Computed values

Task: estimate the DFT (r2SCAN) result for a CdAgCsTe2(100) slab (space group I-4m2) (slab thickness = 4.6 Å).
Answer: calculated smallest direct gap 1.556 eV

Q: What does DFT-PBEsol give for B2 BaTe?
A: The volume is 36.3 Å³/atom.
Experiment gives BaTe (Fm-3m) a volume of 42.62 Å³/atom (diffraction).